Computed values

PET-OMat-S (machine-learned potential) run on cubic Fe-Sn compound Fe3Sn (space group Pm-3n, cubic) finished: average volume per atom = 14.0 Å³/atom [measured: Fe3Sn (P63/mmc): volume 13.98 Å³/atom (diffraction)]